Calculated properties

Task: estimate the HSE06 result for trigonal strontium scandium titanium oxide (SrSc2TiO6) (P-3m1).
Answer: calculated Eg^dir 3.469 eV

Task: estimate the DD-RSH-CAM result for HfMo2O8 (P-3m1).
Answer: calculated Eg^dir 6.620 eV

Q: What does TPSSh give for monoclinic Ag2 B2 S1 Se1 Te2 (C2)?
A: The calculated Eg^dir is 1.629 eV.

Task: estimate the HSE06 result for tetragonal lithium cesium iodide (Li2CsI3) (P-4m2) (at 4 GPa).
Answer: calculated Eg^dir 4.978 eV

Q: What does LDA give for tetragonal barium orthogermanate (I4/mmm)?
A: The calculated Eg^dir is 2.868 eV.

Q: What does r²SCAN+rVV10 give for orthorhombic hafnium zirconium titanium oxide (Hf2ZrTiO8) (Cmm2) (-1.2% biaxial strain in the (001) plane)?
A: The calculated Eg^dir is 3.063 eV.

Experiment gives unstrained Rb2PdC2 (P-3m1) a smallest direct gap of 2.77 eV (powder, diffuse reflectance).
Q: What does evGW@r²SCAN give for trigonal rubidium palladium carbide (Rb2PdC2) (P-3m1) (on the lattice of K2PdC2)?
A: The calculated Eg^dir is 2.993 eV.

Task: estimate the LDA result for tetragonal Al4 As1 N2 P1 (I-4).
Answer: calculated Eg^dir 1.476 eV

Q: What does DD-RSH-CAM give for Al5P3As2 (Cm)?
A: The calculated Eg^dir is 2.686 eV.

Q: What does PBE0 give for MgHgS2 (Cm)?
A: The calculated Eg^dir is 3.111 eV.

Q: What does TASK give for Tl3VSe4 (I-43m) (+3% biaxial strain in the (111) plane)?
A: The calculated Eg^dir is 1.973 eV.

Task: estimate the HSE06 result for trigonal Ba2 Br1 H3 (P-3m1) (+4.5% shear strain between [11-20] and [1-100]).
Answer: calculated Eg^dir 3.373 eV

Task: estimate the TASK result for monoclinic strontium gallium tantalate (C2/m).
Answer: calculated Eg^dir 5.226 eV

Q: What does DD-RSH-CAM give for scheelite-type zirconium germanate (-0.8% biaxial strain in the (100) plane)?
A: The calculated Eg^dir is 7.436 eV.

Task: estimate the HSE06 result for Cd2ZnTe3 (Imm2).
Answer: calculated Eg^dir 1.659 eV

Q: What does AM05 give for monoclinic Ag2 Cd1 Ge1 S3 Se1 (Cm)?
A: The calculated Eg^dir is 0.386 eV.

Q: What does HSE06 give for Al6N5P (P31m) (+1.2% biaxial strain in the (0001) plane)?
A: The calculated Eg^dir is 4.351 eV.

Q: What does HSE06 give for zinc aluminate spinel (Fd-3m) (-1% biaxial strain in the (110) plane)?
A: The calculated Eg^dir is 6.034 eV.

Q: What does DD-PBE0+SOC give for Au2CaSiS4 (Pmn21)?
A: The calculated Eg^dir is 3.147 eV.

Task: estimate the HISS result for orthorhombic Li2 S4 Si1 Zn1 (Pmn2_1).
Answer: calculated Eg^dir 4.685 eV

Q: What does HSE06 give for monoclinic Ge1 Mg1 N2 O8 (C2/m)?
A: The calculated Eg^dir is 3.906 eV.

Task: estimate the HSE06 result for rhombohedral potassium niobate.
Answer: calculated Eg^dir 4.546 eV

Task: estimate the r2SCAN result for rhombohedral cesium rubidium indium chloride (CsRb2InCl6) (R3).
Answer: calculated Eg^dir 4.534 eV

Experimentally, unstrained Ca2 In1 O6 Sb1 (P21/c) has a band gap of 4.5 eV (powder, diffuse reflectance).
Q: What does RS-DDH give for monoclinic Ca2 In1 O6 Sb1 (C2/m) (+1.6% biaxial strain in the (100) plane, other dimensions held)?
A: The calculated Eg^dir is 4.474 eV.